AgGaSe2 [P4_2/m, #84]; r2SCAN0; computed band gap: 4.34 eV [experimental value: AgGaSe2 (chalcopyrite, I-42d): band gap = 1.83 eV (300 K)]
Nb2Mo2CN3 [P3m1, #156], at a pressure of 6 GPa; r2SCAN; volume: 10.4 Å³ per atom
KTlBa2Br6 [R3, #146]; BLYP (remark: doubtful: it includes the strain energy of another functional's geometry); energy of formation: -2.13 eV per atom
tetragonal BaTiO3 [P4mm], +2.4% uniaxial strain along [110]; CHGNet 0.3.0 (machine-learned potential); volume: 13.5 Å³ per atom [experimental value: unstrained BaTiO3 (P4mm): volume = 12.86 Å³/atom (diffraction)]
In2AlPAs2 [P3m1, #156], at a pressure of 6 GPa; SCAN; volume: 23.6 Å³ per atom
Ti3VRu2Si4 [Amm2], +3% uniaxial strain along [010]; vdW-DF; net moment: 0.09 μB per atom
Mg4S2SeTe [P3m1, #156], (0001) biaxial strain, ε = -2%; HSE06@PBE; computed band gap: 2.06 eV
BaSrCaPbSe4 [P1]; AM05 (remark: doubtful: it includes the strain energy of another functional's geometry); energy relative to the P2/m order: -7.399 meV/atom
Ga2Bi2S5 [P-3m1, #164]; HSE06 (remark: doubtful); computed smallest direct gap: 0.474 eV
Lu2Mo2C3 [C2/m, #12], (001) biaxial strain, ε = +1.5%; r2SCAN; volume: 14.4 Å³ per atom
Ba3CaHf2O8 [P-3m1, #164]; r2SCAN; energy of formation: -3.35 eV per atom
Ta2Nb4As3N3 [Cm, #8]; r2SCAN; density: 9.792 g/cm³; mean distance to the nearest neighbour: 2.354 Å; lattice constant a: 11.79 Å; lattice constant b: 3.228 Å; lattice constant c: 9.234 Å; β of the conventional cell: 105.1 °
VCu8 [I4/mmm, #139], uniaxially strained by +1.5% along [001]; r2SCAN (remark: not the ground state); volume: 12.0 Å³ per atom
Ba3CaO4 [Cmmm, #65]; TPSS; computed smallest direct gap: 1.907 eV
In5P2Bi2Sb [C2], +1.5% biaxial strain in the (001) plane; PBEsol; volume: 31.9 Å³ per atom
Ba3SiAlSn2 [Imm2, #44], lattice fixed to that of Ba3GaAlSn2; PBEsol; elastic Debye temperature: 207.7 K
Y3TiCo8 [R3m, #160], at a pressure of 2.5 GPa; OFR2 (remark: doubtful); net moment: 0.56 μB per atom
BiSeI [P2_1/m, #11]; DD-RSH-CAM; computed smallest direct gap: 2.284 eV [experimental value: BiSeI (Pnma): smallest direct gap = 1.39 eV (film, room-temperature photoluminescence peak)]
TiZr2Ru4Ge2Si2 [Immm, #71]; r2SCAN; density of states within about 0.4 eV of the Fermi level: 0.611 states/eV per atom
CoPd2PtGe8 [C2, #5]; PET-OMat-S (machine-learned potential); bulk modulus: 109 GPa
SrAuCdGe2 [I-4m2, #119]; LAK (remark: doubtful: it includes the strain energy of another functional's geometry); energy of formation: -0.36 eV per atom
Rb2NaSbO4 [I-4]; PBEsol; mean electron mass: 0.45 electron masses
Hg2Cd2S3Te [Cm, #8]; HSE12s; computed band gap: 0.49 eV
A15 V3Co, (110) biaxial strain, ε = -2%; r2SCAN; density of states within about 0.2 eV of the Fermi level: 0.649 states/eV per atom; energy relative to the unstrained cell: 13.13 meV/atom; mean in-plane stress, positive in tension: -8.829 GPa
Li2KICl2 [I-42m], on the lattice of Li2TlICl2; r2SCAN (remark: doubtful); hole mass (harmonic mean over directions): 2.082 m_e
UCu2P2O10 [C2/m, #12], (010) biaxial strain, ε = +1%; PBEsol; lattice constant a: 14.27 Å; lattice constant b: 5.734 Å; lattice constant c: 5.090 Å; density: 4.906 g/cm³; mean distance to the nearest neighbour: 1.652 Å; shortest distance from O to its first shell of neighbours: 1.521 Å [experimental value: UCu2P2O10 (C2/m): a = 14.04, b = 5.76, c = 5.028 Å (on the paper's own axes)]
NaLi2LaP2 [P-3m1, #164]; HSE06; computed smallest direct gap: 1.764 eV
Ti3Co4 [I4/mmm, #139]; BEEF-vdW; volume: 13.3 Å³ per atom
In2NAs [P3m1, #156]; LDA (remark: doubtful: it includes the strain energy of another functional's geometry); energy of formation: 0.03 eV per atom
Y2SnC [P63/mmc], -3.6% uniaxial strain along [11-20], other dimensions held; TM; computed band gap: 0.00 eV
InAlPSb [P3m1, #156]; AM05; lowest optical phonon at the zone centre (negative if imaginary): 49.81 cm⁻¹
BeHg2Te3 [Cmc2_1, #36]; r2SCAN; volume: 30.5 Å³ per atom